ZrMgSi [Pnma, #62], wavelength: 633, thickness: 10; PBEsol, from the optical spectrum; plasma energy of the free electrons: 2.42 eV
ZnBa2GeSi2 [Imm2, #44]; linear response in PBEsol; electron-phonon coupling λ: 0.58
Fe3CrO8H4 [R3m, #160]; r2SCAN+rVV10; formation energy: -1.6 eV/atom
cadmium hexafluorozirconate [Fm-3m, #225]; r²SCAN; formation energy: -3.4 eV/atom
Sn6TiBa7O21 [R-3, #148]; HSE; net magnetic moment: 0.0 μB/atom
DyCrO3 [Pnma]; r2SCAN+U; holes' least distance to the next band, among the states near their edge: 0.00 eV; hole mass in the lightest direction: 3.27 mₑ; hole mass in the heaviest direction: 4.20 mₑ; holes' distance to the next band at their edge: 0.00 eV; distance from the electrons' edge to the other spin's: 0.00 eV; distance from the holes' edge to the other spin's: 0.00 eV
BiSI [Pnma]; HSE06+D3; calculated band gap: 2.4 eV; vs expt.: band gap 1.5 eV (powder, room-temperature diffuse reflectance)
ZnPtSi [F-43m, #216]; r2SCAN, from the optical spectrum; plasma energy of the free electrons: 8.38 eV